Calculated properties

- Sb7O5F11 in No. 5, at a pressure of 2.5 GPa: HSE06 calculated smallest direct gap 4.896 eV
- ordered RbCuS0.5Te0.5 in No. 38, uniaxial strain ∥ [010]: -3%: HSE06 calculated smallest direct gap 2.545 eV
- NbAg2 in No. 191: WC calculated band gap Eg 0.00 eV
- ordered CdS0.4Se0.2Te0.4 in No. 8: PBEsol calculated band gap Eg 0.40 eV
- Rh5Al3 in No. 65: MACE-MPA-0 (machine-learned potential) Voigt–Reuss–Hill shear modulus 77.75 GPa, VRH-averaged elastic modulus E 208.1 GPa, Hill-averaged Poisson ratio 0.338, longitudinal acoustic velocity (polycrystalline average) 5.973 km s⁻¹, aggregate shear-wave velocity VS 2.954 km s⁻¹, Debye temperature derived from elastic moduli 410.9 K
- BaNiF6 in No. 166, (0001) plane strained biaxially by +3%: HSE06 calculated smallest direct gap 4.035 eV, directionally averaged hole effective mass (harmonic mean) 3.922 m_0, energy relative to the unstrained structure 5.129 meV atom⁻¹, average of the two in-plane principal stresses (tension taken as positive) 2.194 GPa
- Hf4Ru5Li in No. 123, in the Hf4Ru5Zn lattice: MACE-MPA-0 (machine-learned potential) B0 150 GPa
- Sr2Al2O5 in No. 71: r2SCAN formation energy -2.95 eV atom⁻¹
- scrutinyite (PbO2), uniaxial strain ∥ [100]: -2.4%: HSE12 calculated band gap Eg 0.46 eV; vs experimental value: unstrained PbO2 (β, P42/mnm): optical gap = 1.7 eV
- BaYPb in I4/mmm: GAM volume 41.1 A^3/atom
- ordered Ge0.5Sn0.5Se0.5Te0.5 in No. 186: r2SCAN+rVV10 volume 34.3 A^3/atom
- Sr2CdPBi in No. 36: MACE-MPA-0+D3(BJ) (machine-learned potential) lowest zone-center optical phonon frequency (negative if imaginary) 39.89 cm-1
- C4H16Cl4FeN2 in No. 14, at a pressure of 2 GPa: rVV10 calculated band gap Eg 0.22 eV
- Ca2USb2O10 in C2/m: PBEsol (remark: without LO-TO splitting) highest Γ-point phonon frequency 857 cm-1
- MgHg2Te3 in No. 44: PBEsol Debye temperature derived from elastic moduli 145.0 K
- InGa3Al2N6 in No. 21: LDA CBM effective mass 0.21 m_0
- h-ZrRuP in P-62m, -0.5% biaxial strain in the (11-20) plane: PBEsol volume 14.8 A^3/atom
- ordered Sc0.25In0.75N in No. 215: HSE06 B0 145 GPa
- Li2HPS4 in No. 1, uniaxial strain ∥ [100]: -1%: r2SCAN+D3(BJ) calculated smallest direct gap 2.990 eV
- NbAs in No. 63: LDA density of states N(E) averaged over approximately EF ± 0.4 eV 0.522 states/eV per atom
- Bi4Sb2Se9 in No. 8: LDA (remark: doubtful: the gap is so narrow that the bands may be crossed or inverted) calculated band gap Eg 0.10 eV
- Nb2Mo5 in C2/m, -1.5% biaxial strain in the (001) plane: HISS volume 15.7 A^3/atom
- ilmenite CdSnO3: HSE06@PBE calculated band gap Eg 2.68 eV; vs experimental value: band gap = 3.07 eV (ilmenite)
- BiSb5Te9 in No. 156: rVV10 B0 35 GPa
- Ca2WTiO6 in No. 12: HISS volume 11.4 A^3/atom
- CsBiH in No. 12: r2SCAN (remark: doubtful: the gap is so narrow that the bands may be inverted) directionally averaged hole effective mass (harmonic mean) 0.404 m_0
- chrysene (C18H12): PET-OMAD-S+D3(BJ) (machine-learned potential) volume 8.9 A^3/atom; vs experimental value: volume = 9.49 Å³/atom (125 K, diffraction)
- Y3Pd2In3 in No. 189, (0001) plane strained biaxially by -0.8%: HSE06 calculated band gap Eg 0.00 eV
- HfPo in No. 194: HSE06 (remark: without LO-TO splitting) highest Γ-point phonon frequency 141 cm-1
- CaNiO2 in P4/mmm, at 12 GPa: r2SCAN-L (remark: doubtful: the average over energy may be far from the value at the Fermi level itself, and can even change the other way) density of states N(E) averaged over approximately EF ± 0.2 eV 0.505 states/eV per atom
- BeCd2Se2Te in No. 156: MACE-MPA-0 (machine-learned potential) second-order elastic constant C44 14.71 GPa, Hill-averaged Poisson ratio 0.330, longitudinal acoustic velocity (polycrystalline average) 3.751 km s⁻¹, aggregate shear-wave velocity VS 1.889 km s⁻¹, Debye temperature derived from elastic moduli 209.2 K
- Al4B3P7 in No. 44: LMBJ calculated band gap Eg 1.49 eV